Rh2O3(II)-type Fe2O3 (space group #60) | r2SCAN+U | atomic volume: 9.9 Å³ per atom; vs lab value: Fe2O3 (R-3c): volume = 10.06 Å³/atom (diffraction)
fluorite-type CuAl2 (space group Fm-3m) | DFT-r2SCAN | charge-current spin polarization Pj (majority spin positive): 0.00 % | minimum plasma energy ħω_p over all directions: 8.20 eV | maximum plasma frequency over all directions: 8.20 eV | ρ0λ: 9.2 10⁻¹⁶ Ω m² | resistivity times electron mean free path along the axis where the product is smallest: 9.2 10⁻¹⁶ Ω m² | (ρλ)_max (worst axis): 9.2 10⁻¹⁶ Ω m²
tetragonal ZnBeTe2 (space group #122) | DFT-HSE06 | theoretical band-gap energy: 2.78 eV
IrVO4 (space group P21) | r2SCAN+U | enthalpy of formation: -1.73 eV atom⁻¹
trigonal Ba3In3SnB4N4 (space group #156) | DFT-r2SCAN (remark: the magnetic order is undecided) | magnetization M: 0.06 Bohr magnetons per atom
tetragonal Cu16MnB15S32 (space group #81) | r2SCANh (remark: the magnetic order is undecided) | magnetization M: 0.06 Bohr magnetons per atom
monoclinic Mg2PtO4 (space group #8) | DFT-HSE06 | theoretical Eg^dir: 2.80 eV | theoretical fundamental gap including spin–orbit effects: 2.68 eV
Li14MnN5 (space group Cmmm) | PBE0 | crystallographic density Dx: 1.69 g cm⁻³ | energy relative to the most stable decomposition products: 12 meV per atom
Ti3C2Sb2 (space group R-3m) | DFT-r2SCAN | atomic volume: 16.4 Å³ per atom
PbTiO3 (space group R-3) | r2SCAN+U+rVV10 | crystallographic density Dx: 6.60 g cm⁻³ | energy relative to the most stable decomposition products: 41 meV per atom; vs lab value: PbTiO3 (P4mm): density = 7.72 g/cm³ (ceramic)
tetragonal Ti11Mo5N15 (space group #107) | DFT-r2SCAN | crystallographic density Dx: 6.63 g cm⁻³ | energy relative to the most stable decomposition products: 34 meV per atom | cohesive energy of the solid: 6.37 eV atom⁻¹ | density of states at the Fermi energy: 0.40 per eV per atom
tetragonal Sc2Ti5Al13 (space group #123) | DFT-r2SCAN (remark: the magnetic order is undecided) | highest magnetic moment on any atom: 0.96 Bohr magnetons | magnetization: 0.00 T | abs(P(EF)): 0.00 % | lowest energy among non-FM spin configurations, referenced to FM: -3 meV per magnetic atom
orthorhombic ZnBeF4 (space group #62) | DFT-r2SCAN | crystallographic density Dx: 3.72 g cm⁻³ | energy relative to the most stable decomposition products: 39 meV per atom | cohesive energy of the solid: 4.47 eV atom⁻¹
monoclinic CdBeTe2 (space group #9) | r2SCAN+rVV10 | atomic volume: 27.8 Å³ per atom
rhombohedral PbMg3Ti4O12 (space group #148) | DFT-r2SCAN | bulk modulus B0: 56 GPa
tetragonal Hg2ZnBeS4 (space group #82) | DFT-r2SCAN | r2SCAN electronic dielectric constant: 6.79
orthorhombic LaNiGa (space group #62) | DFT-r2SCAN | crystallographic density Dx: 7.56 g cm⁻³ | energy relative to the most stable decomposition products: 41 meV per atom | cohesive energy of the solid: 4.38 eV atom⁻¹ | density of states at the Fermi energy: 0.62 per eV per atom
triclinic Mg11Cd6InSe6S12 (space group #1) | DFT-r2SCAN | shear modulus: 16 GPa | Young modulus: 45 GPa
Mn3In2Cl8 (space group P63mc) | r2SCAN+rVV10 | highest magnetic moment on any atom: 4.42 Bohr magnetons | magnetization: 0.00 T | lowest energy among non-FM spin configurations, referenced to FM: -4 meV per magnetic atom
tetragonal Ba3Cu2In2O5Se2 (space group #139) | DFT-r2SCAN | magnetization M: 0.00 Bohr magnetons per atom
rhombohedral LiMgHf2B5 (space group #160) | DFT-r2SCAN | magnetization M: 0.00 Bohr magnetons per atom
half-Heusler LiZnAs (space group F-43m) | r2SCAN+rVV10 | shear modulus: 48 GPa | Young modulus: 115 GPa
tetragonal TaIr2AlSb2(111) (space group #122) | r2SCAN+rVV10 | surface energy γ: 1.86 J/m2
NaSrAlMoO6 (space group F-43m) | a learned potential, on a structure that the potential relaxed and DFT didn't | MLIP-relaxed volume (no DFT relaxation): 10.94 Å³ per atom | energy of formation ΔEf from a machine-learned interatomic potential at the geometry optimized with that potential rather than DFT: -2.722 eV atom⁻¹ | ML-potential decomposition energy (negative if stable, structure relaxed by the potential and not by DFT): 91 meV per atom